We ran GGA-PBEsol on La$_4$CuO$_7$ (#12) (under uniaxial strain of -0.8% in the [100] direction) and found that its DOS within ~0.4 eV of E$_F$ is 0.063 states/eV per atom, its strain-induced change in total energy is 0.432 meV per atom and its uniaxial normal stress (compression negative) is -1.128 GPa.
We ran HSEsol on HfTaNb2Ni4Si8 (I4mm) (spins ferromagnetic) and found that its DOS within ~0.4 eV of E$_F$ is 0.236 states/eV per atom, its spin polarization ratio near the Fermi energy is -18.56 % and its largest atomic spin magnetic moment is 0.571 μB.
We ran DFT-LDA on Pb2CdSnTe4 (P4/mmm) (P4mm order with 57% unlike pairs) (remark: doubtful) and found that its DOS within ~0.4 eV of E$_F$ is 0.207 states/eV per atom.
When NbCo$_6$Si$_5$ (#65) (at a pressure of 6 GPa) is calculated with mBEEF, the DOS within ~0.4 eV of E$_F$ is 0.624 states/eV per atom.
When Nb2 S1 Se1 Te2 (P3m1) (P3m1 ordering, 8% unlike pairs) is calculated with DFT-LDA, the DOS within ~0.4 eV of E$_F$ is 0.716 states/eV per atom.
When FeCoB$_2$ (#1) is calculated with GGA-PBEsol, the DOS within ~0.4 eV of E$_F$ is 0.713 states/eV per atom, the spin polarization ratio near the Fermi energy is -24.46 %, the largest atomic spin magnetic moment is 0.741 μB and the energy relative to the ordered Amm2 structure is 5.498 meV per atom.
We ran r²SCAN on Na2ScRuO6 (I4/mmm) and found that its DOS within ~0.4 eV of E$_F$ is 0.365 states/eV per atom.
When NbCu$_2$CoAl$_2$ (#51) (under uniaxial strain of +2% in the [010] direction) is calculated with HSE, the DOS within ~0.4 eV of E$_F$ is 0.369 states/eV per atom, the strain-induced change in total energy is 1.253 meV per atom and the uniaxial normal stress (compression negative) is 1.288 GPa.
When Fe$_7$Pt$_2$Co$_5$ (#123) (at a pressure of 12 GPa) is calculated with MS-B86bl, the DOS within ~0.4 eV of E$_F$ is 0.612 states/eV per atom, the spin polarization ratio near the Fermi energy is -50.39 % and the largest atomic spin magnetic moment is 2.904 μB.
When MoRu$_{12}$ (#204) is calculated with GGA-PBEsol, the DOS within ~0.4 eV of E$_F$ is 1.102 states/eV per atom.
When TaMo$_4$Se$_{10}$ (#1) (at a pressure of 4.5 GPa) is calculated with HSE06+D3(BJ), the DOS within ~0.4 eV of E$_F$ is 0.223 states/eV per atom.
When Ni$_5$CuSb$_2$ (#160) (R3m-type order, 25% pairs of dissimilar atoms) is calculated with optPBE-vdW, the DOS within ~0.4 eV of E$_F$ is 0.769 states/eV per atom.
We ran r2SCAN+SOC on SrCa5Pt3Li3 (Cm) (at 1 GPa) (remark: doubtful: the average over energy may be far from the value at the Fermi level itself, and can even change the other way) and found that its DOS within ~0.4 eV of E$_F$ is 0.523 states/eV per atom.
We ran WC on WTiO$_4$ (#109) (biaxially strained by +0.8% in the (001) plane) (remark: doubtful: the average over energy may be far from the value at the Fermi level itself, and can even change the other way) and found that its DOS within ~0.4 eV of E$_F$ is 0.512 states/eV per atom.
We ran r2SCAN+rVV10 on Zr$_2$TiCo$_3$Cu$_6$ (#69) (biaxially strained by +1.6% in the (001) plane) and found that its DOS within ~0.4 eV of E$_F$ is 0.353 states/eV per atom, its strain-induced change in total energy is 4.601 meV per atom and its mean biaxial stress (tension positive) is 3.684 GPa.
When HfV$_3$S$_5$Te$_3$ (#156) is calculated with rev-vdW-DF2, the DOS within ~0.4 eV of E$_F$ is 0.677 states/eV per atom, the spin polarization ratio near the Fermi energy is -14.93 % and the largest atomic spin magnetic moment is 0.684 μB.
When NpGa3 (P4/mmm) is calculated with GGA-PBEsol (remark: not the ground state), the DOS within ~0.4 eV of E$_F$ is 1.710 states/eV per atom and the largest atomic spin magnetic moment is 3.318 μB. In the lab, NpGa3 (Pm-3m) shows an ordered moment of 1.5 μB (for Np, Mössbauer spectroscopy).
We ran HSE12 on RhSn$_2$ (#64) (biaxially strained by +2% in the (010) plane) and found that its DOS within ~0.4 eV of E$_F$ is 0.274 states/eV per atom, its strain-induced change in total energy is 10.31 meV per atom and its mean biaxial stress (tension positive) is 3.964 GPa.
We ran GGA-PBEsol on GaBiSe$_2$ (#15) and found that its DOS within ~0.4 eV of E$_F$ is 0.178 states/eV per atom.
We ran GGA-PBEsol on YFe$_3$ (#166) and found that its DOS within ~0.4 eV of E$_F$ is 1.048 states/eV per atom, its spin polarization ratio near the Fermi energy is -12.29 % and its largest atomic spin magnetic moment is 1.947 μB. In the lab, YFe3 (R-3m) shows an ordered moment of 1.77 μB (polycrystal, for Fe, 2 K, mean over Fe sites).
When V$_2$PtAuNi$_8$ (#115) is calculated with rVV10, the DOS within ~0.4 eV of E$_F$ is 1.050 states/eV per atom.
When Ge$_3$Sc$_2$Se$_3$Te$_3$ (#160) (at a pressure of 4 GPa) is calculated with MS-PBEl, the DOS within ~0.4 eV of E$_F$ is 0.218 states/eV per atom.
When TaTiRu$_{10}$ (#47) is calculated with r2SCAN-L, the DOS within ~0.4 eV of E$_F$ is 1.040 states/eV per atom.
We ran OFR2 on As3Se3O (P63/m) (remark: doubtful) and found that its DOS within ~0.4 eV of E$_F$ is 0.243 states/eV per atom.
We ran GGA-PBEsol on NiSi (nickel monosilicide) (#47) and found that its DOS within ~0.4 eV of E$_F$ is 0.405 states/eV per atom and its energy relative to the ordered Pmmn structure is 160.9 meV per atom.
We ran r²SCAN on CoTeO (#129) and found that its DOS within ~0.4 eV of E$_F$ is 0.471 states/eV per atom.
When Mn3FeIr12 (Im-3m) is calculated with GGA-PBEsol, the DOS within ~0.4 eV of E$_F$ is 1.087 states/eV per atom, the spin polarization ratio near the Fermi energy is 12.20 % and the largest atomic spin magnetic moment is 2.165 μB.
When Hf5TiC2N4 (C2/m) is calculated with GGA-PBEsol, the DOS within ~0.4 eV of E$_F$ is 0.277 states/eV per atom.
We ran GGA-PBEsol on V$_6$CrGe (#143) and found that its DOS within ~0.4 eV of E$_F$ is 1.033 states/eV per atom and its energy relative to the ordered Pm$\bar{3}$ structure is -10.36 meV per atom.
When ZrTiTa2Si4Ge4 (Pmm2) is calculated with SOGGA, the DOS within ~0.4 eV of E$_F$ is 0.513 states/eV per atom.
When RuCoNi2Si8 (R-3m) (-3% uniaxial strain along [1-100], other dimensions held) is calculated with GGA-PBEsol, the DOS within ~0.4 eV of E$_F$ is 0.257 states/eV per atom, the strain-induced change in total energy is 10.53 meV per atom and the uniaxial normal stress (compression negative) is -8.731 GPa.
We ran GGA-PBEsol on Hf$_2$TiPd$_2$Ni$_2$P$_4$ (#6) (at a pressure of 8 GPa) and found that its DOS within ~0.4 eV of E$_F$ is 0.315 states/eV per atom.